Simulation summary

## 2H-S2Sn (No. 164), under +4.5% shear between [11-20] and [1-100]
HSE06+D3(BJ) results
computed direct band gap: 2.733 eV
experiment: unstrained S2Sn (P-3m1): smallest direct gap 2.88 eV (optical measurement)

## In2Sb2S3Se3 (R3m)
HSE06+D3(BJ) results
formation energy from the elements: -0.49 eV/atom

## La2NNiPt (No. 123)
PBEsol results
volume per atom: 19.0 Å3/atom

## GeSiSnSr2 (No. 6)
PET-MAD-S 1.6 (machine-learned potential) results
formation energy from the elements: -0.59 eV/atom

## MgNSc2 (No. 166)
r2SCAN results
formation energy from the elements: -1.10 eV/atom

## Ca3InO (No. 221)
PBEsol results
formation energy from the elements: -1.47 eV/atom

## CsCu4RbS8V2 (No. 6)
optB88-vdW results
remark: doubtful: it includes the strain energy of another functional's geometry
excess enthalpy over a mechanical mixture of Ama2 RbCu2VS4 and Ama2 CsCu2VS4: 1.464 meV atom⁻¹

## Pb6S5Se (C2/m)
PET-MAD-S 1.6 (machine-learned potential) results
lowest Γ-point phonon frequency excluding acoustic modes (imaginary reported as negative): 26.78 cm-1

## CuHf2Ir (No. 225), cell parameters taken from Hf2FeCu
r2SCAN results
computed band gap E_g: 0.00 eV

## Ti2SiGe (P2/m)
N12 results
computed band gap E_g: 0.00 eV

## Ba2H4Pt (No. 139), cell parameters taken from Sr2PtH4
PBEsol results
remark: without LO-TO splitting
maximum zone-center phonon frequency (no LO-TO splitting): 1959 cm-1

## Sc3Pd2Zn (P4/mmm)
rev-vdW-DF2 results
remark: doubtful: it includes the strain energy of another functional's geometry
formation energy from the elements: -0.77 eV/atom

## K2AlTlTe4 (I-42m)
r²SCAN+D3(BJ)-ATM results
remark: doubtful
⟨ε_∞⟩: 7.359
direction-averaged n(0): 2.713

## AsAu2InSe4 (No. 1)
r2SCAN results
volume per atom: 28.8 Å3/atom

## Mg2Pd3Sb (No. 164), (0001) biaxial strain, ε = +2.4%
OFR2 results
volume per atom: 16.8 Å3/atom

## Br2ClK3 (No. 164)
HSE06 results
lowest Γ-point phonon frequency excluding acoustic modes (imaginary reported as negative): 53.81 cm-1

## CoMnNi2 (No. 166)
r2SCAN results
crystal density: 8.382 g/cm³
mean nearest-neighbour distance: 2.491 Å
a: 2.561 Å
c-axis length: 24.20 Å
Mn-site bond length averaged over the 12 nearest neighbours: 2.540 Å

## GaSSeTl (No. 12), -1.5% axial strain in the [100] direction
rVV10 results
remark: without LO-TO splitting
maximum zone-center phonon frequency (no LO-TO splitting): 290 cm-1

## Al2Mg2S3Te2 (No. 164), (0001) biaxial strain, ε = -0.8%
optB86b-vdW results
volume per atom: 23.7 Å3/atom

## CIn2S (No. 122)
r2SCAN results
electron band mass: 0.09 m_0

## Ni5AuPd2 (Cmmm)
vdW-DF-cx results
mean density of states in a window of roughly ±0.4 eV centred on E_F: 1.511 states/eV per atom
spin polarisation of the electronic states near the Fermi level: -62.97 %
highest spin moment of any atom: 0.755 Bohr magnetons

## Mn2YZn (No. 160)
BEEF-vdW results
magnetic moment per atom: 0.00 μ_B/atom

## Hf2O8SiTi (No. 35)
BEEF-vdW results
computed direct band gap: 2.110 eV

## Mo2Ta3 (No. 139)
HSEsol results
mean density of states in a window of roughly ±0.2 eV centred on E_F: 0.746 states/eV per atom

## chalcopyrite ZnGeAs2 (I-42d)
PBEsol results
formation energy from the elements: -0.12 eV/atom
experiment: formation enthalpy -73.2 kJ/mol

## F6HgRbSc (No. 149), +1.2% axial strain in the [11-20] direction
HSE06+BSE results
lowest direct exciton binding energy: 2.220 eV
photon energy of the first optically allowed exciton resonance: 3.184 eV
refractive index n at 589 nm with electron-hole interaction: 1.581

## BaRh3Ga2 (P6/mmm)
PBEsol results
volume per atom: 17.9 Å3/atom

## CCr2Ge2La (No. 123)
MN15-L results
magnetic moment per atom: 0.77 μ_B/atom

## CsRb3Au2Bi2 (Pm)
mBEEF results
hole effective mass (harmonic mean over directions): 1.435 m_0

## HfO3Sn (No. 160)
PBEsol results
formation energy from the elements: -2.62 eV/atom

## OZn (No. 186)
Tersoff (force field) results
lowest Γ-point phonon frequency excluding acoustic modes (imaginary reported as negative): 34.45 cm-1

## Al2Au2Y (No. 139)
LDA results
volume per atom: 18.9 Å3/atom